Computed values

With MACE-MPA-0 (machine-learned potential), we obtain for YZrFe<sub>2</sub>Co<sub>2</sub> (space group Imm2, no. 44) a shear modulus (Hill average) of 40.00 GPa and a Young's modulus (Hill average) of 107.8 GPa.

With SevenNet-l3i5 (machine-learned potential), we obtain for TaSbO<sub>5</sub> (space group Amm2, no. 38) a shear modulus (Hill average) of 65.03 GPa, a Young's modulus (Hill average) of 173.9 GPa, a Poisson's ratio (Hill average) of 0.337, a longitudinal speed of sound in a polycrystal of 6.415 km/s, a transverse speed of sound in a polycrystal of 3.183 km/s and an elastic Debye temperature of 439.8 K.

With MACE-MPA-0+D3(BJ) (machine-learned potential), we obtain for ordered Sc<sub>0.875</sub>Al<sub>0.125</sub>N (space group Fmm2, no. 42) a shear modulus (Hill average) of 76.64 GPa, a Young's modulus (Hill average) of 200.1 GPa, a Poisson's ratio (Hill average) of 0.305, a longitudinal speed of sound in a polycrystal of 8.583 km/s, a transverse speed of sound in a polycrystal of 4.545 km/s and an elastic Debye temperature of 648.4 K.

With PET-OMat-S (machine-learned potential), we obtain for NbSiC<sub>2</sub> (space group P3m1, no. 156) a shear modulus (Hill average) of 75.61 GPa, a Young's modulus (Hill average) of 199.6 GPa, an elastic constant C11 of 332.7 GPa, an elastic constant C12 of 126.0 GPa, an elastic constant C13 of 86.68 GPa and an elastic constant C33 of 396.9 GPa.

Calculations on Mo<sub>2</sub>Ga<sub>3</sub> (space group P4/m, no. 83) with PET-OMat-S (machine-learned potential) yield a shear modulus (Hill average) of 49.49 GPa, a Young's modulus (Hill average) of 133.7 GPa, an elastic constant C11 of 188.6 GPa, an elastic constant C12 of 136.4 GPa, an elastic constant C13 of 122.0 GPa and an elastic constant C33 of 210.3 GPa.

Calculations on Pd5PtGeSi2 (space group Amm2) with PET-OMat-S (machine-learned potential) yield a shear modulus (Hill average) of 44.76 GPa, a Young's modulus (Hill average) of 122.9 GPa, a Poisson's ratio (Hill average) of 0.372, a longitudinal speed of sound in a polycrystal of 4.565 km/s, a transverse speed of sound in a polycrystal of 2.059 km/s and an elastic Debye temperature of 280.6 K.

Calculations on Zn2HgSeTe2 (space group I-4m2) with Stillinger-Weber (force field) yield a shear modulus (Hill average) of 20.65 GPa, a Young's modulus (Hill average) of 55.18 GPa, an elastic constant C11 of 76.31 GPa, an elastic constant C12 of 39.38 GPa, an elastic constant C13 of 48.34 GPa and an elastic constant C33 of 82.56 GPa.

With EAM (force field), we obtain for PtCu<sub>3</sub> (space group Pm-3m, no. 221) a shear modulus (Hill average) of 51.68 GPa, a Young's modulus (Hill average) of 140.2 GPa, an elastic constant C11 of 196.3 GPa, an elastic constant C12 of 146.4 GPa, an elastic constant C44 of 83.77 GPa and a Poisson's ratio (Hill average) of 0.357.

With PET-OMat-S (machine-learned potential), we obtain for RuPdSi<sub>2</sub> (space group P2<sub>1</sub>, no. 4) a shear modulus (Hill average) of 74.45 GPa and a Young's modulus (Hill average) of 198.3 GPa.

Calculations on β-Er<sub>2</sub>Si<sub>2</sub>O<sub>7</sub> with rigid-ion Morse (force field) yield a shear modulus (Hill average) of 68.22 GPa, a Young's modulus (Hill average) of 177.4 GPa, a Poisson's ratio (Hill average) of 0.300, a longitudinal speed of sound in a polycrystal of 6.388 km/s, a transverse speed of sound in a polycrystal of 3.412 km/s and an elastic Debye temperature of 483.2 K. When it is measured, the Young's modulus is 182 GPa (beta (type C), ceramic, 300 K, nanoindentation).

With GFN1-xTB (tight binding), we obtain for B<sub>4</sub>N<sub>3</sub>P (space group P-6m2, no. 187) (remark: doubtful: it relaxed to a cell whose proportions differ from the given one's by over 8%) a shear modulus (Hill average) of 39.61 GPa, a Young's modulus (Hill average) of 106.7 GPa, an elastic constant C11 of 567.6 GPa, an elastic constant C12 of 365.0 GPa, an elastic constant C13 of 7.59 GPa and an elastic constant C33 of 20.24 GPa.

With MACE-MPA-0 (machine-learned potential), we obtain for Li5MoNAs2 (space group P4/mmm) a shear modulus (Hill average) of 36.22 GPa, a Young's modulus (Hill average) of 90.79 GPa, an elastic constant C11 of 85.70 GPa, an elastic constant C12 of 34.79 GPa, an elastic constant C13 of 34.52 GPa and an elastic constant C33 of 212.9 GPa.

With PET-OMat-S (machine-learned potential), we obtain for LiAlS<sub>2</sub> (space group P3m1, no. 156) a shear modulus (Hill average) of 20.94 GPa, a Young's modulus (Hill average) of 53.69 GPa, an elastic constant C11 of 86.09 GPa, an elastic constant C12 of 36.63 GPa, an elastic constant C13 of 18.02 GPa and an elastic constant C33 of 62.48 GPa.

With PBEsol, we obtain for Si<sub>3</sub>Ge<sub>2</sub>Sn (space group P3m1, no. 156) a shear modulus (Hill average) of 47.85 GPa, a Young's modulus (Hill average) of 117.6 GPa, an elastic constant C11 of 141.5 GPa, an elastic constant C12 of 39.70 GPa, an elastic constant C13 of 32.98 GPa and an elastic constant C33 of 155.8 GPa.

With GFN1-xTB (tight binding), we obtain for SnSi3 (space group Fmm2) (on the lattice of GeSi3) a shear modulus (Hill average) of 11.75 GPa and a Young's modulus (Hill average) of 33.99 GPa.

Calculations on RuSTe (space group Cm, no. 8) with SevenNet-l3i5 (machine-learned potential) yield a shear modulus (Hill average) of 23.73 GPa and a Young's modulus (Hill average) of 64.96 GPa.

With PET-OMat-S (machine-learned potential), we obtain for BiTaSe<sub>4</sub> (space group Cm, no. 8) a shear modulus (Hill average) of 7.46 GPa, a Young's modulus (Hill average) of 19.35 GPa, a Poisson's ratio (Hill average) of 0.297, a longitudinal speed of sound in a polycrystal of 1.984 km/s, a transverse speed of sound in a polycrystal of 1.067 km/s and an elastic Debye temperature of 114.4 K.

Calculations on Sc2GeSiO7 (space group Cm) with rigid-ion Morse (force field) yield a shear modulus (Hill average) of 70.38 GPa, a Young's modulus (Hill average) of 184.3 GPa, a Poisson's ratio (Hill average) of 0.310, a longitudinal speed of sound in a polycrystal of 8.233 km/s, a transverse speed of sound in a polycrystal of 4.323 km/s and an elastic Debye temperature of 626.4 K.

Calculations on MoNbCN (space group P3m1, no. 156) with PET-OMAD-S (machine-learned potential) yield a shear modulus (Hill average) of 198.0 GPa, a Young's modulus (Hill average) of 491.6 GPa, an elastic constant C11 of 544.5 GPa, an elastic constant C12 of 186.9 GPa, an elastic constant C13 of 168.7 GPa and an elastic constant C33 of 736.5 GPa.

Calculations on Pt2Ru2GeSi3 (space group Pm, monoclinic) with PET-OMat-S (machine-learned potential) yield a shear modulus (Hill average) of 84.56 GPa, a Young's modulus (Hill average) of 220.0 GPa, a Poisson's ratio (Hill average) of 0.301, a longitudinal speed of sound in a polycrystal of 5.308 km/s, a transverse speed of sound in a polycrystal of 2.833 km/s and an elastic Debye temperature of 384.1 K.

With MEAM (force field), we obtain for MnFe<sub>2</sub> (space group C2/m, no. 12) a shear modulus (Hill average) of 43.34 GPa, a Young's modulus (Hill average) of 118.4 GPa, a Poisson's ratio (Hill average) of 0.366, a longitudinal speed of sound in a polycrystal of 5.169 km/s, a transverse speed of sound in a polycrystal of 2.375 km/s and an elastic Debye temperature of 348.0 K.

With PET-OMat-S (machine-learned potential), we obtain for K<sub>6</sub>InAuS<sub>4</sub> (space group R-3, no. 148) a shear modulus (Hill average) of 6.23 GPa, a Young's modulus (Hill average) of 16.45 GPa, an elastic constant C11 of 21.81 GPa, an elastic constant C12 of 10.83 GPa, an elastic constant C13 of 9.50 GPa and an elastic constant C33 of 35.80 GPa.

Calculations on ScBa2Cu3O7 (space group Pmmm) with MACE-MPA-0 (machine-learned potential) yield a shear modulus (Hill average) of 45.68 GPa, a Young's modulus (Hill average) of 115.5 GPa, a Poisson's ratio (Hill average) of 0.264, a longitudinal speed of sound in a polycrystal of 4.891 km/s, a transverse speed of sound in a polycrystal of 2.771 km/s and an elastic Debye temperature of 386.6 K.

With r2SCAN, we obtain for ordered In<sub>0.75</sub>Ga<sub>0.25</sub>As (space group P3m1, no. 156) (remark: doubtful) a shear modulus (Hill average) of 28.51 GPa, a Young's modulus (Hill average) of 73.24 GPa, an elastic constant C11 of 96.11 GPa, an elastic constant C12 of 44.58 GPa, an elastic constant C13 of 27.36 GPa and an elastic constant C33 of 118.9 GPa.